First-principles data

HSE06+D3 run on ZnAlAsTe [R3m] finished: theoretical minimum direct band gap = 2.09 eV, theoretical E_g^SOC = 1.81 eV, ρ = 4.98 g/cc, energy above the convex hull of competing phases = 53 meV/atom
phonons alone in PBEsol, at 300 K run on hexagonal N2SiTi3 [#194] finished: electron mean free path at 300 K = 4.1 nm
r²SCAN run on La5AlTe4 [I4/m], (310) surface finished: electron work function = 3.02 eV
r2SCAN+rVV10 run on cubic potassium perchlorate [#216] finished: volume per atom = 16.6 A^3/atom [expt.: volume 17.37 Å³/atom (diffraction)]
r2SCAN+rVV10 run on chalcopyrite silver aluminum telluride finished: direction-averaged CLTE at 300 K (full QHA with r2SCAN) = 7.0 10⁻⁶/K, degree of cancellation of the positive thermal expansivity contribution by negative-γ phonon modes at T = 300 K (r2SCAN meta-GGA) = 28 %
r²SCAN run on tetragonal Be2Sb4SiSn [#82] finished: κ_L along a at 300 K (BTE, r2SCAN) = 27.02 W/(m K), b-axis lattice thermal conductivity at 300 K from the Boltzmann transport equation with r2SCAN = 27.02 W/(m K), c-axis κ_lat at 300 K from first-principles Boltzmann transport (r²SCAN) = 22.92 W/(m K), MFP below which phonons contribute 50% of κ_lat at 300 K (r²SCAN, BTE) = 395.0 nm, mean κ_lat at 300 K with no phonon–isotope scattering (r2SCAN phonon BTE) = 26.77 W/(m K), four-phonon (4ph) share of scattering among the phonons responsible for heat transport at 300 K from the Peierls–Boltzmann equation in r2SCAN = 7.9 %
r²SCAN run on FeSi-type SbZr finished: volume per atom = 22.8 A^3/atom
r2SCAN+D4 run on α-germanium telluride(01-15) surface [#160] finished: surface energy σ = 0.34 J m⁻²
r²SCAN run on double perovskite Ca2InO6Ta finished: heat of formation = -2.98 eV per atom
r2SCAN+rVV10 run on Rb2HgAsI6 [Fm-3m] finished: plasma energy along the a direction = 2.77 eV, plasma frequency along the b axis = 2.77 eV, plasma frequency for light polarized along c = 2.77 eV, ħω_p (largest principal component) = 2.77 eV
r²SCAN run on LaBiO3 [R3c] finished: total (electronic + ionic) dielectric constant = 23.4
r²SCAN run on tetragonal As2Fe2K [#139] finished: site magnetic moment (max.) = 2.94 μ_B, net magnetization = 0.00 T
r²SCAN run on monoclinic FeO6SbZr [#14] (remark: without LO-TO splitting) finished: top zone-centre optical mode = 763 1/cm
r2SCAN+rVV10 run on rhombohedral As3Cd4Rb [#166] finished: magnetic moment per atom = 0.00 μB/atom
HSE06 run on Mn2TaSe6 [C2/m] finished: theoretical E_gap = 0.00 eV
r2SCAN+rVV10 run on trigonal Ba2Cl2Te [#164] finished: theoretical E_gap = 3.22 eV
HSE06 run on cubic Br6Rb2SbTl [#225] finished: theoretical E_gap = 1.25 eV
PBEsol, for the best-conducting or the mean polarisation run on hexagonal Cd2Na [#191], wavelength: 633, thickness: 10 finished: lowest plasmon energy (best-conducting or mean polarization) = 7.62 eV
Boltzmann equation in r2SCAN+U run on monoclinic FeMnO6Y2 [#14] (remark: without scattering by spins) finished: ratio of the largest to the smallest principal lattice thermal conductivity at 300 K in r2SCAN with a Hubbard U correction = 1.48, lattice thermal conductivity along the least conductive direction at 300 K (r2SCAN+U) = 3.55 W/(m K), directionally averaged κ_L at 300 K (BTE, r2SCAN+U) = 4.34 W/(m K)
r²SCAN run on rhombohedral BS3Sc4 [#166] (remark: the magnetic order is undecided) finished: magnetic moment per atom = 0.00 μB/atom
r2SCAN+rVV10 run on tetragonal CdMgS4Zn2 [#82] finished: magnetic moment per atom = 0.00 μB/atom
a thermal average over PBEsol's bands (fitted to HSE06's, with spin-orbit coupling) run on triclinic As2LiNaS4 [#1] finished: hole conductivity effective mass (HSE06 bands) = 0.861 mₑ
r2SCAN, from the optical spectrum run on Au5Si2 [Cmcm] finished: intraband plasma frequency = 5.70 eV
r²SCAN run on Ba3P4 [Fdd2] finished: shear modulus G = 21 GPa, Young's modulus = 53 GPa